First-principles data

r2SCAN gives the (100) surface plane of Al2GaP3 (space group I-4m2) (5.8 Å thin film) an electron affinity (EA) of 5.13 eV.
r2SCAN gives a neutral O interstitial in InGa2P3 (space group P3m1) (24-atom cell, from the pure elements) a formation energy of -1.56 eV.
MACE-MPA-0 (machine-learned potential) gives TiNb2HfO8 (space group Pmmm) a V/N of 12.1 Å³/atom.
PBE gives the (11-20) surface plane of NiPd (space group R-3m) (4.0 Å thin film) a surface energy of 1.72 J m-2.
PBE predicts that a neutral nitrogen monovacancy (V_{N}) (next to 4 Nb, 1 Ti and 1 Zr) in NbTiZrN3 (space group I4mm) (biaxially strained by -1% in the (001) plane, supercell of 30 atoms, pure-element chemical potentials) has a formation energy of 1.76 eV.
LDA gives 3R-niobium(IV) selenide (remark: doubtful: the k-mesh, or the interpolation on it, may be too coarse) a mean density of states in a window of roughly ±0.2 eV centred on EF of 0.869 states/eV per atom.
PBE+D3(BJ) gives a free-standing 2D crystal of GaInS2 (space group P-3m1) (1-layer slab) a CBM effective mass of 0.22 m₀.
r2SCAN predicts that a (0001) thin film of TaGe2 (tantalum digermanide) (roughly 9 angstroms thick) has a mean density of states in a window of roughly ±0.2 eV centred on EF of 0.627 states/eV per atom.
PBE gives the (001) surface plane of FeMoP (space group Pnma) (13.3 Å thin film) (remark: doubtful) an electron work function of 4.28 eV.
PET-OMAD-S (machine-learned potential) gives the (11-20) surface of GeSiCSn (space group P3m1) (3.8 Å film) a surface energy of 0.92 J m-2.
LDA gives Ba2CaPbZr4O12 (space group I4/mmm) (remark: doubtful: the cell and its end members may not have kept one structure) an enthalpy of mixing ΔH_mix from the P4/mmm end members BaPbZr2O6 and BaCaZr2O6 of 0.917 meV atom⁻¹.
PBE gives Ga substituting for Ti (site 2 of 2) in CuFeTi2O6 (space group R3) (1 in 8) a M_tot per cell of 19 μ_B and a highest spin magnetic moment among all atomic sites of 3.885 μ_B.
r2SCAN gives CsH2AsO4 (caesium dihydrogen arsenate) (space group P21/m) a highest Gamma-point phonon wavenumber of the calculated cell of 3035 cm⁻¹.
PBE+D3(BJ) gives Sb substituting for Cu in CuSnO2 (space group P4mm) (1 in 8) a lattice constant a of 3.841 Å, a cell parameter along the c axis of 4.283 Å, an avg. dopant–NN distance (4 neighbors) of 2.131 Å and a volume change per atom of 5.031 %.
RPBE gives the (0001) surface plane of SnMn3 (space group P63/mmc) (4.2 Å thin film) an electron work function of 4.07 eV.
PBE gives a neutral manganese monovacancy (V_{Mn}) in MnTiO3-II (40-atom host supercell, chemical potentials taken from the elemental phases) (remark: doubtful: it includes the strain energy of another functional's geometry) a formation energy of 1.39 eV.
PBEsol predicts that Cl substituting for O in MgO (space group Fm-3m) (1 in 16) (remark: doubtful) has an energy of substitution of 7.30 eV.
HSE06 predicts that niobium incorporated on the tin sublattice (Nb_{Sn}) in ZrSnS2Se2 (space group P3m1) (substituted fraction x = 1/4) (remark: doubtful) has a calculated width of the largest electronic gap close to EF of 0.472 eV, a M_tot per cell of 0.000 μ_B and a highest spin magnetic moment among all atomic sites of 0.000 μ_B.
PBEsol predicts that ScS (scandium monosulphide) (space group Immm) has a V/N of 17.1 Å³/atom. As measured, ScS (Fm-3m) has a volume of 17.23 Å³/atom (diffraction).
PBE predicts that niobium incorporated on the zirconium sublattice (Nb_{Zr}) (4-fold site) in Zr3GeO8 (space group I-42m) (substituted fraction x = 1/6) has a lattice constant a of 5.039 Å, a cell parameter along the c axis of 10.57 Å, an avg. dopant–NN distance (4 neighbors) of 1.985 Å and a volume change per atom of -0.540 %.
PBEsol gives the (110) surface plane of BN (boron nitride) (space group F-43m) (5.1 Å thin film) (remark: doubtful: it includes the strain energy of another functional's geometry) a surface energy of 3.03 J m-2.
PBE gives the (10-11) surface plane of Zn2CaSb2 (space group P-3m1) (6.9 Å thin film) an electron affinity (EA) of 3.71 eV.
PBEsol predicts that a neutral hafnium monovacancy (V_{Hf}) in HfGeO4 (hafnium germanate) (space group Cmmm) (24-atom host supercell) has an average displacement of first-nearest-neighbor atoms away from the defect site of 0.100 Å and a largest displacement of a host atom of 0.204 Å.
PBE gives a free-standing 2D crystal of CuTe (cupric telluride) a lattice constant a of 3.247 Å, a unit cell dimension b of 4.054 Å and a thickness t measured between outermost atomic centres of 3.840 Å.
LDA predicts that a neutral O interstitial in SrPd5 (space group P6/mmm) (36-atom cell) has a largest displacement of a host atom of 0.205 Å.
HSEsol predicts that neutral antisite aluminum on the indium sublattice (Al_{In}) in In3AlN4 (space group P-43m) (32-atom host supercell) has a calculated width of the largest electronic gap close to EF of 1.558 eV and a calculated E_LUMO − E_HOMO of 1.558 eV.
PBE gives the (10-10) surface plane of TlBiTe2 (thallium bismuth ditelluride) (space group R-3m) (7.9 Å thin film) a mean NN distance of 3.037 Å, a vertical distance between the film's topmost and bottommost nuclei of 7.731 Å and a minimum atomic pair distance r_min of 2.884 Å.
PBE gives the (010) surface plane of RuTiO4 (space group Cmmm) (6.7 Å thin film) a surface energy of 0.47 J m-2.
B3LYP gives Mg3ZnSi4N8 (space group P1) (remark: doubtful: it includes the strain energy of another functional's geometry) an enthalpy of mixing ΔH_mix from the Pna21 end members ZnSiN2 and MgSiN2 of -2.853 meV atom⁻¹.
PET-MAD-S 1.6+D3(BJ) (machine-learned potential) gives the (0001) surface of alpha-Ga2O3 (space group R-3c) (9.0 Å film) a surface energy of 1.45 J m-2.
PBE gives InTaScC (space group P-6m2) a lattice constant a of 3.237 Å and a cell parameter along the c axis of 14.86 Å.
PET-OMAD-S (machine-learned potential) gives the (001) surface of orthorhombic BaF2 (space group Pnma) (12.0 Å film) a surface energy of 0.43 J m-2. Experiment gives BaF2 (phase not stated) a surface energy of 0.28 J/m² (78 K).